HSE06 gives K2SrMgBi2 in P-4m2 a formation energy of -0.65 eV/atom.

r²SCAN gives TaSi₂ in Cmcm, No. 63 (on the lattice of ZrSi2) a mean distance to the nearest neighbour of 2.606 Å and a mean distance from the Ta site to its 10 nearest neighbours of 2.815 Å.

r²SCAN predicts that ZnC4H4SeS3 in P1 (remark: doubtful) has a hole mass (harmonic mean over directions) of 2.459 m_e.

WC gives Nb₂TaMo in Pmmm, No. 47 a calculated band gap of 0.00 eV.

Experiment gives unstrained Mg2GeO4 (Fd-3m) a highest zone-centre phonon of 777 cm⁻¹ (powder, Raman). HSE06 gives Mg2GeO4 in Imma (+2% uniaxial strain along [001]) (remark: without LO-TO splitting) a highest zone-center phonon of 808 cm-1.

LDA predicts that Cu₂C₄N₂H₄IBr in P1, No. 1 (remark: doubtful) has a hole mass (harmonic mean over directions) of 1.146 m_e.

r²SCAN gives Mg₄BiSbN₆ in Cm, No. 8 (remark: without LO-TO splitting) a highest zone-center phonon of 717 cm-1.

HSE06 predicts that TaTi₂AlB in P4/mmm, No. 123 has a formation energy of -0.39 eV/atom.

r²SCAN gives Li₂ReBr₆ in R3̄, No. 148 (remark: not the ground state) a largest spin moment on one atom of 2.053 μB.

r²SCAN predicts that Ru₂Ni₄Al₃Ge₃ in I4/mmm, No. 139 has a density of states within about 0.4 eV of the Fermi level of 0.404 states/eV per atom and a highest zone-centre vibration of the computed cell of 343.4 cm⁻¹.

HSE06 gives WRh₃ in I4/mmm, No. 139 (at 5 GPa) (remark: without LO-TO splitting) a highest zone-center phonon of 221 cm-1.

Measurements on unstrained Ba3V2O8 (R-3m) find a band gap of 3.8 eV (powder, diffuse reflectance). DD-r2SCANH predicts that gurimite (Ba₃V₂O₈) (-1.5% biaxial strain in the (0001) plane, other dimensions held) has a calculated band gap of 6.66 eV.